First-principles data

Compound & Symmetry & System & Method & Remark & Result & observed \\
\hline
BaMg2P2O8 & P-3 & - & optB88-vdW & - & calculated band gap 4.80 eV & - \\
Pb3Sn2S2Se3 & R3m & -1.5% (11-20) biaxial strain & rev-vdW-DF2 & - & V/N 27.8 Å³ per atom & - \\
Al2PSbO8 & Cmmm & - & HSE & - & lowest optical phonon frequency at Γ (imaginary shown as negative) 183.2 cm^-1 & - \\
Li2BaSnO4 & I-42m & - & SevenNet-l3i5 (machine-learned potential) & - & V/N 14.6 Å³ per atom & - \\
Na2PtS2 & Immm & - & MACE-MPA-0+D3(BJ) (machine-learned potential) & - & shear modulus (VRH average) 13.16 GPa; VRH-averaged elastic modulus E 36.39 GPa; Poisson's ratio (Voigt–Reuss–Hill average) 0.383; longitudinal sound velocity v_l (polycrystalline) 3.593 km s⁻¹; transverse wave speed c_T in a polycrystalline solid 1.563 km s⁻¹; θ_D from elastic constants 197.6 K & - \\
PbHfO3 & C2/m & - & r²SCAN & - & V/N 15.2 Å³ per atom & PbHfO3 (Pbam): volume 14.10 Å³/atom (100 K, diffraction) \\
Mn2InB2 & Cmmm & - & PET-OMat-S (machine-learned potential) & - & V/N 10.6 Å³ per atom & - \\
Cu2In2SeSTe2 & C2 & - & r²SCAN & doubtful: the gap is so narrow that the bands may be inverted & average electron effective mass 0.04 m₀ & - \\
GeO2 & Pnma & - & GGA-PBEsol & - & calculated band gap 2.89 eV & GeO2 (rutile, P42/mnm): band gap 4.68 eV (10 K, optical absorption) \\
CsY2TlSe4 & P-6m2 & uniaxially strained by +1% along [0001] & MS-B86bl & - & E(ε) − E(0) 0.517 meV/atom; applied uniaxial stress (σ > 0 for tension) 0.535 GPa & - \\
Mg2Zr2Li & I4/mmm & - & PET-OMat-S (machine-learned potential) & doubtful: it relaxed to a cell whose proportions differ from the given one's by over 8% & elastic stiffness coefficient c44 45.66 GPa; Poisson's ratio (Voigt–Reuss–Hill average) 0.286; longitudinal sound velocity v_l (polycrystalline) 4.882 km s⁻¹; transverse wave speed c_T in a polycrystalline solid 2.672 km s⁻¹; θ_D from elastic constants 321.4 K & - \\
Sc2InYN4 & P4mm & - & DFT-LDA & - & V/N 12.0 Å³ per atom & - \\